Computed values

Task: estimate the PET-OMat-S+D3(BJ) (machine-learned potential) result for SiSSe (Ima2).
Answer: ΔEf -0.56 eV per atom

Task: estimate the DFT-r2SCAN result for Pb3CdS2SeTe (I4mm).
Answer: cell volume per atom 28.6 Å³ per atom

Task: estimate the MACE-MPA-0 (machine-learned potential) result for Ni2CaGeSi (P4/nmm).
Answer: cell volume per atom 15.9 Å³ per atom

Task: estimate the DFT-HSE06 result for MoMgO4 (P4/nbm).
Answer: calculated Eg (direct) 3.449 eV and median optical transition energy 8.192 eV
Measurements on MoMgO4 (C2/m) find an optical gap of 4.97 eV (the energy at which the edge's Urbach tails converge, from 100 to 500 K, by optical absorption, on a single crystal).